fergusonite NbTbO₄ by PBE -> volumetric mass density 6.85 g/cm3, formation energy with respect to competing phases -96 meV/atom
beta-TaON by PBE -> atomic volume 10.9 A^3/atom; vs expt.: volume 10.76 Å³/atom (diffraction)
Mn₃K₂O₄ in Fddd by r²SCAN -> volumetric mass density 3.90 g/cm3, formation energy with respect to competing phases 60 meV/atom, E_coh 4.25 eV per atom
Hg₂Tl₃F₇ in I4/mmm by HSE06 -> calculated Eg (direct) 4.13 eV